First-principles data

Task: estimate the MACE-MPA-0 (machine-learned potential) result for LiPr2Se3H (Immm) (remark: without LO-TO splitting).
Answer: top zone-centre optical mode 761 cm⁻¹

Q: What does r²SCAN+D3(BJ) give for carbon dioxide phase I (external pressure of 4 GPa) (remark: without LO-TO splitting)?
A: The top zone-centre optical mode is 2415 cm⁻¹.
Experimentally, CO2 (alpha-CO2 (cubic), Pa-3) has a highest zone-centre phonon of 2344 cm⁻¹ (film, 65 K, infrared transmission spectroscopy).

Task: estimate the DFT (PBEsol) result for rhombohedral GaGeTa2 (R3m, #160) (remark: without LO-TO splitting).
Answer: top zone-centre optical mode 243 cm⁻¹

Task: estimate the r2SCAN meta-GGA result for NbTaAl2 (Cmmm) (remark: without LO-TO splitting).
Answer: top zone-centre optical mode 335 cm⁻¹

Task: estimate the vdW-DF3-opt1 result for tetragonal germanium disulfide (I41/amd, #141) (remark: without LO-TO splitting).
Answer: top zone-centre optical mode 418 cm⁻¹

Q: What does HSE06 hybrid DFT give for tetragonal AlNbPd2 (P4/mmm, #123) (external pressure of 2 GPa) (remark: without LO-TO splitting)?
A: The top zone-centre optical mode is 314 cm⁻¹.

Task: estimate the MACE-MPA-0 (machine-learned potential) result for tetragonal FeIn (P4/mmm, #123) (remark: without LO-TO splitting).
Answer: top zone-centre optical mode 181 cm⁻¹

Task: estimate the MEAM (force field) result for tetragonal Pd5Ti3 (P4/mmm, #123) ((001)-plane biaxial strain: +1.5%) (remark: without LO-TO splitting).
Answer: top zone-centre optical mode 268 cm⁻¹

Q: What does PET-OMat-S (machine-learned potential) give for tetragonal Cu2HgPbSe4 (I-42m, #121) (remark: without LO-TO splitting)?
A: The top zone-centre optical mode is 180 cm⁻¹.

Q: What does PET-MAD-S 1.6+D3(BJ) (machine-learned potential) give for tetragonal AgAs2Ga3Se2 (P-4m2, #115) ((110)-plane biaxial strain: +1.2%) (remark: without LO-TO splitting)?
A: The top zone-centre optical mode is 273 cm⁻¹.

Q: What does DFT (PBEsol) give for chalcopyrite zinc silicon phosphide (external pressure of 10 GPa) (remark: without LO-TO splitting)?
A: The top zone-centre optical mode is 542 cm⁻¹.
In the lab, ZnSiP2 (I-42d) at ambient pressure shows a highest zone-centre phonon of 494 cm⁻¹ (optical phonon spectroscopy).

Task: estimate the r²SCAN+D3(BJ) result for orthorhombic silicon diselenide (remark: without LO-TO splitting).
Answer: top zone-centre optical mode 508 cm⁻¹
When SiSe2 (Ibam) is measured, the highest zone-centre phonon is 515 cm⁻¹ (bulk chain structure of edge-sharing tetrahedra, Raman).

Q: What does DFT (PBEsol) give for tetragonal ClSbSr4Te2 (I4/mmm, #139) ((100)-plane biaxial strain: -1.2%) (remark: without LO-TO splitting)?
A: The top zone-centre optical mode is 151 cm⁻¹.

Task: estimate the DFT (PBEsol) result for stannite Cu2HgS4Sn (remark: without LO-TO splitting).
Answer: top zone-centre optical mode 337 cm⁻¹

Task: estimate the DFT (PBEsol) result for ZnSiN2 (R-3m) (+2.4% uniaxial strain along [0001]) (remark: without LO-TO splitting).
Answer: top zone-centre optical mode 706 cm⁻¹

Task: estimate the r²SCAN+rVV10 result for monoclinic Br2CdFTl (P21/m, #11) (remark: without LO-TO splitting).
Answer: top zone-centre optical mode 334 cm⁻¹

Task: estimate the HISS+SOC result for LaYCN2O2 (P3m1) (remark: without LO-TO splitting).
Answer: top zone-centre optical mode 2196 cm⁻¹

Task: estimate the DFT-LDA result for rhombohedral ordered Ga0.75Al0.25P0.5Sb0.5 (R3m, #160) (remark: without LO-TO splitting).
Answer: top zone-centre optical mode 434 cm⁻¹

Q: What does DFT (PBEsol) give for monoclinic BaCsRbS4Th (P2/m, #10) (remark: without LO-TO splitting)?
A: The top zone-centre optical mode is 279 cm⁻¹.

Task: estimate the DFT (PBEsol) result for orthorhombic AlC4Hf2Ta (Pmmm, #47) (remark: without LO-TO splitting).
Answer: top zone-centre optical mode 724 cm⁻¹

Task: estimate the Stillinger-Weber (force field) result for trigonal Cd3Se2Te (P3m1, #156) (remark: without LO-TO splitting).
Answer: top zone-centre optical mode 250 cm⁻¹

Q: What does r2SCAN meta-GGA give for monoclinic ordered Mg0.25Zn0.25Cd0.5Te (Cm, #8) ((010)-plane biaxial strain: +3%) (remark: without LO-TO splitting)?
A: The top zone-centre optical mode is 247 cm⁻¹.

Task: estimate the DFT-LDA result for Ta2WTi (Fm-3m) (on the lattice of Ta2WCu) (remark: without LO-TO splitting).
Answer: top zone-centre optical mode 248 cm⁻¹

Task: estimate the HSE06 hybrid DFT result for trigonal As2MgO6 (P-31m, #162) (remark: without LO-TO splitting).
Answer: top zone-centre optical mode 770 cm⁻¹

Q: What does MACE-MPA-0 (machine-learned potential) give for tetragonal Cs3O4Re (I-42m, #121) (remark: without LO-TO splitting)?
A: The top zone-centre optical mode is 785 cm⁻¹.

Task: estimate the r²SCAN+D3(BJ) result for chalcopyrite silver aluminium sulfide (external pressure of 1 GPa) (remark: without LO-TO splitting).
Answer: top zone-centre optical mode 460 cm⁻¹

Q: What does MACE-MPA-0 (machine-learned potential) give for orthorhombic FeNb5 (Cmmm, #65) (in the V5Fe lattice) (remark: without LO-TO splitting)?
A: The top zone-centre optical mode is 383 cm⁻¹.

Q: What does HSE06 hybrid DFT give for hexagonal platinum monoboride (P63/mmc, #194) (remark: without LO-TO splitting)?
A: The top zone-centre optical mode is 753 cm⁻¹.

Q: What does PBEsol+U give for cubic titanium trifluoride (remark: without LO-TO splitting)?
A: The top zone-centre optical mode is 525 cm⁻¹.

Q: What does DFT (PBEsol) give for tetragonal In2ScZn (P4/mmm, #123) (remark: without LO-TO splitting)?
A: The top zone-centre optical mode is 236 cm⁻¹.

Task: estimate the r2SCAN meta-GGA result for trigonal Al3AsIn3P5 (P3m1, #156) (remark: without LO-TO splitting).
Answer: top zone-centre optical mode 450 cm⁻¹

Task: estimate the r2SCAN meta-GGA result for trigonal CsIO6Pb (P312, #149) (remark: without LO-TO splitting).
Answer: top zone-centre optical mode 670 cm⁻¹